* V2TaMoO8 (Cmmm): MS2 (remark: doubtful: it includes the strain energy of another functional's geometry) E$_f$ -2.55 eV atom⁻¹
* Cu$_2$Te (Imm2, No. 44): RPBE E$_f$ 0.07 eV atom⁻¹ [measured: Cu2Te (phase not stated): formation enthalpy = -10 kcal/mol (298 K)]
* ZnMgO$_2$ (C2/m, No. 12): PBE E$_f$ -2.01 eV atom⁻¹
* NiPtFe$_2$ (P3m1, No. 156): LDA (remark: doubtful: it includes the strain energy of another functional's geometry) E$_f$ 0.09 eV atom⁻¹
* Ni$_2$PI (P3m1, No. 156): PBEsol E$_f$ -0.08 eV atom⁻¹
* ZnLiKS$_2$ (I$\bar{4}$m2, No. 119): PET-OMat-S (machine-learned potential) E$_f$ -1.14 eV atom⁻¹
* AlGa$_2$ScN$_4$ (Pm, No. 6): PET-MAD-S 1.6 (machine-learned potential) E$_f$ -1.18 eV atom⁻¹
* Lu3CuS3Te2 (P-62m): PBEsol E$_f$ -0.99 eV atom⁻¹
* K2O6IBr (Cm): PBEsol (remark: doubtful) E$_f$ -0.93 eV atom⁻¹
* calcite-type NiCO$_3$: PBE+U E$_f$ -1.67 eV atom⁻¹ [measured: formation enthalpy = -713.5 kJ/mol, or -1.479 eV/atom (powder, 298.15 K, thermodynamic analysis of solubility measurements)]
* GeSc$_2$Se$_2$Te$_2$, two-dimensional crystal: PBEsol E$_f$ -1.08 eV atom⁻¹
* ZrTiTa4Si12 (P2): vdW-DF-cx (remark: doubtful: it includes the strain energy of another functional's geometry) E$_f$ -0.57 eV atom⁻¹